Computed values

compound & space group & system & theory & result & lab value \\
\hline
Ru2TiSb & I4/mmm & - & r²SCAN+rVV10 & formation energy -0.49 eV/atom & - \\
CdV2O6 & C2/m & - & DFT (r2SCAN) & magnetic moment 0.00 μB/atom & - \\
4H-Ge & - & (11$\bar{2}$1)-oriented surface & DFT (r2SCAN) & surface energy 1.15 J/m2 & Ge (Fd-3m): surface energy = 1.06 J/m² ({111} implied) \\
MgO & - & temperature: 300 & r²SCAN+rVV10 & lattice thermal conductivity along c at 300 K by the Boltzmann equation in r2SCAN 62.66 W/(m K) & thermal conductivity = 36 W/(m K) (cubic) \\
SiP$_2$ & Pnnm, No. 58 & - & DFT (r2SCAN) & volume 16.1 Å³/atom & SiP2 (Pa-3): volume = 15.28 Å³/atom (diffraction) \\
Cd$_5$Zn$_{22}$O$_{27}$ & Imm2, No. 44 & - & PBE0 & volume 12.6 Å³/atom & - \\
RbB$_2$AsO$_6$ & I$\bar{4}$2d, No. 122 & - & DFT (r2SCAN) & magnetic moment 0.00 μB/atom & - \\
Pt$_3$Te$_4$ & P$\bar{3}$m1, No. 164 & - & r²SCAN+D4 & formation energy -0.27 eV/atom & - \\
Na$_4$CaBi$_2$ & R$\bar{3}$m, No. 166 & - & HSE06+D3 & formation energy -0.61 eV/atom & - \\
half-Heusler HfCoSb & - & - & DFT (r2SCAN) & bulk modulus 153 GPa & - \\
InGe$_3$As$_3$Se & F222, No. 22 & - & hybrid DFT (HSE06) & calculated least direct gap 0.91 eV; density 5.14 g/cm³; energy above competing phases 104 meV/atom & - \\
PON & P4$_1$, No. 76 & - & a learned potential, at 300 K with vibrations, on a structure that the potential relaxed and DFT didn't & volume at 300 K with vibrations by a learned potential 12.01 Å³ per atom & - \\